First-principles data

As1 Cl6 Cs2 Na1 [Fm-3m, No. 225] by DFT (PBEsol) => lowest Γ-point phonon frequency excluding acoustic modes (imaginary reported as negative) 31.41 cm-1
Ge1 Se5 Zn4 [I4, No. 79] by DFT (PBEsol) => lowest Γ-point phonon frequency excluding acoustic modes (imaginary reported as negative) 70.20 cm-1
F6 In1 La1 [Fm-3m, No. 225], +2% equibiaxial strain in (001), other strain components zero by WC => elastic strain energy 9.988 meV atom⁻¹, mean in-plane normal stress in the tension-positive convention 3.621 GPa
Au2 P1 Rb1 Te4 [I222, No. 23] by r2SCAN-L => mean atomic volume 35.6 A^3/atom
ordered PtSi0.25Ge0.75 [Cm, No. 8] by DFT (PBEsol) => lowest Γ-point phonon frequency excluding acoustic modes (imaginary reported as negative) 47.60 cm-1
half-Heusler DyPdBi by PET-OMat-S (machine-learned potential) (remark: not the ground state) => lowest Γ-point phonon frequency excluding acoustic modes (imaginary reported as negative) 112.7 cm-1
N1 Pd1 Zr2 [R3m, No. 160] by PET-OMAD-S (machine-learned potential) (remark: without LO-TO splitting) => ω_max(Γ) 522 cm-1
MgZn2Al3 [Cmmm], on the lattice of MgZn2Ga3 by hybrid DFT (HSE06) (remark: without LO-TO splitting) => ω_max(Γ) 292 cm-1
Cl2 Hf1 I2 [P2/c, No. 13] by HSEsol => computed electronic band gap 3.40 eV
Ba1 O1 [F-43m, No. 216] by PET-OMAD-S (machine-learned potential) (remark: without LO-TO splitting) => ω_max(Γ) 268 cm-1; vs lab value: Ba1 O1 (Fm-3m): highest zone-centre phonon 146 cm⁻¹ (infrared TO mode)
TiPtCuAl [F-43m] by DFT-LDA => density of states N(E) averaged over approximately EF ± 0.2 eV 0.417 states/eV per atom, avg. Fermi velocity vF 2.639 10⁵ m/s
Ba2 O6 Sc1 Ta1 [P4/mmm, No. 123] by hybrid DFT (HSE06) => lowest Γ-point phonon frequency excluding acoustic modes (imaginary reported as negative) 57.22 cm-1
Ag1 N2 Pd1 [R-3m, No. 166] by hybrid DFT (HSE06) => computed electronic band gap 0.00 eV
ordered Sn0.375Ge0.25Si0.375 [P3m1, No. 156], external pressure of 1 GPa by DFT-LDA => mean atomic volume 25.1 A^3/atom
Mo2IrSi3 [P4/mmm], +1% biaxial strain in the (110) plane by hybrid DFT (HSE06) => mean atomic volume 13.5 A^3/atom
RbLi2As [R-3m] by PET-MAD-S 1.6 (machine-learned potential) => lowest Γ-point phonon frequency excluding acoustic modes (imaginary reported as negative) 44.92 cm-1, isotropic average of the lattice thermal conductivity tensor at 300 K 1.732 W/mK, basal-plane (⊥ c) lattice thermal conductivity at T = 300 K 2.315 W/mK, lattice thermal conductivity in the c direction at 300 K 0.566 W/mK, mean κ_lat of the monoisotopic crystal at T = 300 K 1.773 W/mK
Na6 S2 Se1 [I4/mmm, No. 139] by PBEsol+U (remark: doubtful) => directionally averaged hole effective mass (harmonic mean) 0.948 m_0
Ge3Se2S [P-1] by rVV10 (remark: doubtful: it relaxed to a cell whose proportions differ from the given one's by over 8%) => formation energy from the elements -0.29 eV atom⁻¹
Al1 W4 [I4/m, No. 87] by DFT (r2SCAN) => mean atomic volume 15.6 A^3/atom
beta-La by DFT-LDA => mean atomic volume 31.8 A^3/atom; vs lab value: volume 37.30 Å³/atom (diffraction)
Al4 Ca1 O8 Sr1 [F-43m, No. 216] by rigid-ion Morse (force field) => K0 174 GPa
Cs4 Cu4 Se3 Te1 [Cm, No. 8] by MACE-MPA-0 (machine-learned potential) => vt (polycrystal) 1.093 km s⁻¹, Debye temperature from elastic constants 107.3 K
Ag1 Au2 La1 [I4/mmm, No. 139] by DFT (r2SCAN) => ρ 11.76 g/cc, mean nearest-neighbour distance 3.086 Å, cell length a 5.040 Å, unit-cell edge length c 7.127 Å, average Ag-site bond length (12 nearest neighbors) 3.245 Å
Co3 Fe2 Mn1 [P4/mmm, No. 123] by HISS => computed electronic band gap 0.00 eV